Calculated properties

We ran PET-OMat-S (machine-learned potential) on Co4IrTi (F-43m) and found that its shear modulus (Hill average) is 86.39 GPa, its Young's modulus (Hill average) is 226.9 GPa, its elastic constant C11 is 311.4 GPa, its elastic constant C12 is 148.1 GPa, its elastic constant C44 is 89.71 GPa and its Poisson's ratio (Hill average) is 0.313. When Al2Cu4InS4ScSe4 (C2) is calculated with GLLB-SC, the mean electron effective mass is 0.21 electron masses. We ran PBEsol on rock-salt mercuric sulfide (Fm-3m) and found that its volume is 20 Å³ per atom. When HgS (F-43m) is measured, the volume is 25.05 Å³/atom (diffraction). When CoPt5Si3 (I-4m2) is calculated with r²SCAN, the bulk modulus is 229 GPa. We ran PBEsol on Pb2SnSTe2 (I4/mmm) (remark: doubtful: the gap is so narrow that the bands may be crossed or inverted) and found that its calculated band gap is 0.1 eV. We ran HSE06 on BrCl3Cs2I2Sn (Cm) and found that its density is 3.820 g/cm³, its mean distance to the nearest neighbour is 2.874 Å, its lattice constant a is 11.48 Å, its lattice constant b is 11.32 Å, its lattice constant c is 11.03 Å and its β of the conventional cell is 90.40 °. We ran r²SCAN+rVV10 on LuInH4F2 (I4/mmm) and found that its calculated band gap is 2.5 eV. When magnesium orthogermanate (Mg2GeO4) (C2/m) (lattice parameters set to Mg2SnO4 values) is calculated with HSE06 (remark: doubtful: a control may not isolate what it is meant to, or may not be quite as described), the onset of strong absorption (10 per μm) is 5.478 eV, the reflectance at 589 nm is 7.253 %, the refractive index at 589 nm is 1.737, the refractive index at 193 nm is 2.002 and the extinction coefficient at 193 nm is 0.281. In the lab, unstrained Mg2GeO4 (Fd-3m) shows a refractive index of 1.769 (powder, at 589 nm, grain immersion in white light). When CaGeZn (P6_3/mmc) is calculated with r²SCAN, the formation energy is -0.6 eV per atom. We ran r²SCAN+D3(BJ) on Ag2Cl6Te (R-3) ((11-20) plane strained biaxially by -0.5%) and found that its lattice constant a is 6.737 Å, its lattice constant c is 16.96 Å, its density is 4.135 g/cm³, its mean distance to the nearest neighbour is 2.578 Å, its shortest distance from Cl to its first shell of neighbours is 2.558 Å and its strain normal to the (11-20) plane is 0.446 %. When C8H8BrNS2 (P21) is calculated with r²SCAN+D3(BJ), the calculated smallest direct gap is 1.944 eV. When CoMgPb (P4/nmm) is calculated with vdW-DF2, the density of states within about 0.2 eV of the Fermi level is 0.832 states/eV per atom, the shear modulus (Hill average) is 24.34 GPa, the Young's modulus (Hill average) is 63.06 GPa, the elastic constant C11 is 95.42 GPa, the elastic constant C12 is 32.83 GPa and the elastic constant C13 is 31.74 GPa. When HgIn4Pd (P4/mmm) is calculated with r²SCAN, the volume is 24 Å³ per atom. When CuO6TaV (P-1) (67% unlike-species pairs, P-1 ordering) is calculated with PET-OMat-S (machine-learned potential) (remark: not the ground state), the volume is 12 Å³ per atom. When Bi2KNbSe6 (C2/m) is calculated with PBEsol, the formation energy is -0.5 eV per atom. When HfPtS3Te (P3m1) is calculated with vdW-DF3-opt2, the formation energy is -1.0 eV per atom. We ran HSE06 on Pd2Ru3Sc6 (Immm) and found that its bulk modulus is 123 GPa. When La5Se4Ti (I4/m) is calculated with r²SCAN, the formation energy is -1.6 eV per atom. When H7SrTa (P2_1/m) (pressure: 12 GPa) is calculated with HSE06, the volume is 8 Å³ per atom. When Br3Cd3Sb (Pm) is calculated with r²SCAN, the mean distance from the Br site to its first shell of neighbours is 2.785 Å. When U2RuGa8 (P4/mmm) (+1.6% uniaxial strain along [001]) is calculated with HSE06 (remark: not the ground state), the calculated band gap is 0.0 eV. When CoNb2Ni3 (Cmmm) is calculated with PET-OMat-S (machine-learned potential), the shear modulus (Hill average) is 76.03 GPa, the Young's modulus (Hill average) is 202.3 GPa, the Poisson's ratio (Hill average) is 0.331, the longitudinal speed of sound in a polycrystal is 5.806 km/s, the transverse speed of sound in a polycrystal is 2.921 km/s and the elastic Debye temperature is 414.0 K. We ran MACE-MPA-0 (machine-learned potential) on Al2Co2Cu (R3m) (remark: without LO-TO splitting) and found that its highest zone-center phonon frequency is 294 cm⁻¹. When Au4Mg3 (Immm) (lattice parameters set to Au4Ag3 values) is calculated with HSEsol, the calculated band gap is 0.0 eV.